Benchmark for Er(ClO4)3 (P63/m)

Volume
- lab: 12.81 Å³/atom (diffraction)
- calculated, r²SCAN: 12.79 Å³/atom